DFT results

formula	space group	system	method	remark	result	experiment
CsCl-type FeV	-	-1% biaxial strain parallel to (001)	DFT-PBEsol	-	density of electronic states g(E) within roughly 0.2 eV on either side of the Fermi level 1.348 states/eV per atom; mean carrier speed at the Fermi energy 2.781 10⁵ m/s; near-E$_{F}$ spin polarization 61.17 %; maximum spin magnetic moment on a single atom 0.893 Bohr magnetons; ΔE vs. the undeformed cell 1.375 meV per atom; avg. in-plane stress (+ = tension) -2.000 GPa	unstrained FeV (Pm-3m): ordered moment = 0.91 μB (for Fe, ordered alloy, average Fe moment)
Ca$_{2}$MgN$_{2}$	#12	-	optB88-vdW	-	computed E$_{gap}$ 0.3 eV	-
Li2ZnSiTe4	I-42m	-	BLYP+D3(BJ)-ATM	doubtful	static ε$_{r}$ 10	-
MgPt$_{6}$Cu	#225	-	DFT (LDA)	-	shear modulus (VRH average) 91.43 GPa; Hill-averaged Young's modulus 244.7 GPa; elastic modulus C$_{11}$ 336.5 GPa; elastic modulus C$_{12}$ 209.8 GPa; elastic modulus C$_{44}$ 116.9 GPa; Poisson's ratio (Voigt–Reuss–Hill average) 0.338	-
NbCoMo$_{4}$	#35	biaxially strained by +2.4% in the (001) plane, cell otherwise fixed	HISS	-	density of electronic states g(E) within roughly 0.2 eV on either side of the Fermi level 0.492 states/eV per atom; ΔE vs. the undeformed cell 32.59 meV per atom; avg. in-plane stress (+ = tension) 13.78 GPa	-
rock salt NaBr	-	P = 6 GPa	DFT (LDA)	-	computed E$_{gap}$ 4.7 eV	NaBr (Fm-3m) at ambient pressure: band gap = 7.7 eV (single crystal)
Mo3Mn3Ir3SiGe2	Imm2	-	DFT-r2SCAN	doubtful	volume 14 Å^3/atom	-
LaPdGa2Si	Imm2	-	optB86b-vdW	-	computed E$_{gap}$ 0.0 eV	-
CdHg2ZnS4	R3m	-	DFT-PBEsol	doubtful: the gap is so narrow that the bands may be inverted	m$_{e}$* 0.04 m_0	-
Co$_{3}$Ni$_{5}$	#10	-	mBEEF	-	magnetic moment per atom 1.1 μ_B/atom	-
HfZrTiS6	P312	-	r²SCAN+D3(BJ)	-	cell parameter a 6.190 Å; c lattice constant 5.808 Å; calculated density 4.394 g/cm^3; average nearest-neighbour interatomic distance 2.467 Å; average distance from S to its 3 nearest neighbors 2.509 Å	-
LiZrCu$_{4}$	#216	-	DFT-HSE06	-	density of electronic states g(E) within roughly 0.2 eV on either side of the Fermi level 0.436 states/eV per atom	-
Sn$_{3}$SeS$_{5}$	#156	-0.75% biaxial strain parallel to (0001)	r²SCAN+D3(BJ)	-	cell parameter a 3.659 Å; c lattice constant 18.10 Å; calculated density 4.710 g/cm^3; average nearest-neighbour interatomic distance 2.580 Å; d$_{min}$(Se–first shell) 2.662 Å; maximum first-shell Se–neighbour separation r$_{max}$ 2.662 Å	-
CaRuSi$_{2}$	#123	-	DFT-PBEsol	-	volume 16 Å^3/atom	-
LiBiCl$_{6}$	#149	-	DFT-PBEsol	without LO-TO splitting	maximum zone-center phonon frequency (no LO-TO splitting) 261 1/cm	-
SrSb$_{2}$SnO$_{6}$	#146	ε_[0001] = +3%, uniaxial	evGW@r²SCAN	-	computed E$_{g}$ (direct) 5.406 eV	-
Ba$_{2}$IrCu	#160	P = 2 GPa	r²SCAN+D3(BJ)	doubtful	mean carrier speed at the Fermi energy 2.932 10⁵ m/s	-
NiTe	#166	-	rVV10	-	volume 22 Å^3/atom	NiTe (P63/mmc): volume = 18.15 Å³/atom (diffraction)
MgGeSe$_{2}$	#166	-	optB88-vdW	-	volume 23 Å^3/atom	-
antiperovskite La$_{3}$AlC	-	-	AM05	-	density of electronic states g(E) within roughly 0.4 eV on either side of the Fermi level 0.804 states/eV per atom	-
RbNa$_{2}$Sc$_{3}$S$_{6}$	#8	lattice parameters set to RbNa$_{2}$Sc$_{3}$Se$_{6}$ values	HSE12	doubtful: a control may not isolate what it is meant to, or may not be quite as described; without LO-TO splitting	maximum zone-center phonon frequency (no LO-TO splitting) 322 1/cm	-
Mg$_{3}$Au$_{2}$In	#123	-	MACE-MPA-0 (machine-learned potential)	without LO-TO splitting	maximum zone-center phonon frequency (no LO-TO splitting) 244 1/cm	-
Nb3WMo4	P4/mmm	-	HISS	-	density of electronic states g(E) within roughly 0.2 eV on either side of the Fermi level 0.436 states/eV per atom	-
TiTaPtAl$_{3}$	#38	-	DFT-HSE06	-	volume 16 Å^3/atom	-